formula	space group	system	expt.	functional	remark	result
FrCsAgTlCl6	F-43m	-	-	PET-MAD-S 1.6 (machine-learned potential)	-	formation enthalpy -1.53 eV per atom
hexagonal Zn4AuZr	P6/mmm	-	-	PET-MAD-S 1.6 (machine-learned potential)	-	K_0 110 GPa
tetragonal In2RhIr	P4/mmm	-	-	PBEsol	-	C44 90.05 GPa; free-carrier plasma energy averaged over all directions 4.971 eV; Drude ħω_p (ab-plane component) 5.101 eV; free-carrier plasma energy in the c direction 4.700 eV; directionally averaged resistivity–mean free path product 14.17 10⁻¹⁶ Ω m²; basal-plane ρλ 12.89 10⁻¹⁶ Ω m²
orthorhombic Pt2W	Immm	under 12 GPa	-	rev-vdW-DF2	-	mean density of states in a window of roughly ±0.2 eV centred on E_F 0.536 states/eV per atom; mean Fermi speed 5.871 10⁵ m/s
wurtzite CdO	P6_3mc	+3% equibiaxial strain in (10-10)	unstrained CdO (rocksalt, Fm-3m): highest zone-centre phonon = 262 cm⁻¹ (infrared measurements)	r²SCAN	without LO-TO splitting	ω_max(Γ) 445 cm-1
tetragonal MnCrCaP2	I-4m2	-1.5% equibiaxial strain in (100)	-	PBEsol	-	unit-cell edge length c 9.910 Å; volumetric mass density 4.813 g/cc; average nearest-neighbour interatomic distance 2.402 Å; minimum first-shell coordination distance d_min of Ca 2.971 Å; distance from calcium to the furthest atom in its first coordination sphere 3.158 Å; ε_zz (z normal to the (100) plane) 1.045 %
tetragonal Ag2Ca3Si	P4/mmm	-	-	r2SCAN+SOC	-	atomic volume 24.2 A^3/atom
Ge3STe5	P3m1	on the lattice of Zr3STe5	-	HSE06	-	computed bandgap energy 0.00 eV